Simulation summary

According to PBE+D3(BJ), Mo3ReS8 (P-6m2) (under biaxial strain of +1% in the (0001) plane) (remark: doubtful) has a largest spin moment on one atom of 0.386 μB.
At the EAM (force field) level, hcp Ni (P6$_3$/mmc, no. 194) shows an elastic Debye temperature of 428.5 K. Measurements on Ni (Fm-3m) find a Debye temperature of 450 K (low-temperature value).
At the DFT-PBE level, gamma-Si3N4 (Fd-3m) shows a volume of 8.5 Å³ per atom. In the lab, Si3N4 (P63/m) shows a volume of 10.39 Å³/atom (200 K, diffraction).
At the DFT-r2SCAN level, CoWP (Pnma, no. 62) (under 3 GPa pressure) shows a calculated band gap of 0.00 eV.
At the vdW-DF-cx level, NaCl-type SnS (lattice fixed to that of SnSe) shows a shear modulus (Hill average) of 25.48 GPa, a Young's modulus (Hill average) of 61.73 GPa, an elastic constant C11 of 90.05 GPa, an elastic constant C12 of 8.49 GPa, an elastic constant C44 of 18.42 GPa and a Poisson's ratio (Hill average) of 0.212. As measured, unstrained SnS (Pnma) has a shear modulus of 14.5 GPa (ultrasonic pulse echo), a Young's modulus of 39.6 GPa (ultrasonic pulse echo) and a Poisson's ratio of 0.37 (ultrasonic pulse echo).
According to DFT-r2SCAN, Cd8S5Se3 (P3m1) (remark: without LO-TO splitting) has a highest zone-center phonon frequency of 292 cm⁻¹.
According to DFT-PBEsol, ScAlO$_3$ perovskite (+3% [001] uniaxial strain, lateral dimensions fixed) has a mean distance to the nearest neighbour of 1.951 Å, a shortest distance from Al to its first shell of neighbours of 1.912 Å and a longest distance from Al to its first shell of neighbours of 1.926 Å.
At the DFT-PBEsol level, InBSbAs (P3m1, no. 156) shows a formation energy of 0.15 eV per atom.
At the DFT-PBEsol level, LaCoO$_3$ (Imma, no. 74) shows a density of states within about 0.2 eV of the Fermi level of 0.738 states/eV per atom, a spin polarisation near the Fermi level of -67.35 % and a largest spin moment on one atom of 1.095 μB.
At the PBEsol+D3(BJ) level, Ga$_5$P$_3$As$_2$ (R3m, no. 160) shows a volume of 20.9 Å³ per atom.
According to DFT-PBE, alpha-Co (P6$_3$/mmc, no. 194) (+2% [0001] uniaxial strain) has a net magnetic moment of 1.61 μB per atom. When unstrained Co (P63/mmc) is measured, the saturation moment per atom is 1.7 μB (bulk).
According to revTPSS, InGa$_3$Se$_2$S$_2$ (P3m1, no. 156) (under 3 GPa pressure) has a calculated band gap of 1.08 eV.
According to DFT-PBEsol, CdHg$_3$Se$_4$ (P$\bar{4}$3m, no. 215) (-0.5% (001) biaxial strain) has a calculated band gap of 0.00 eV.
At the DFT (LDA) level, WMo (Cmme, no. 67) (-0.8% (001) biaxial strain) shows a volume of 15.2 Å³ per atom.
At the rev-vdW-DF2 level, Pb$_2$MgS$_2$Se (P$\bar{3}$m1, no. 164) (+2% (0001) biaxial strain) shows an energy relative to the unstrained cell of 5.549 meV/atom and a mean in-plane stress, positive in tension of 1.694 GPa.
According to PW91, GaAlO3 (R32) has a calculated smallest direct gap of 4.243 eV. As measured, GaAlO3 (alloy, R-3c) has a band gap of 6.45 eV (film, XPS energy-loss onset).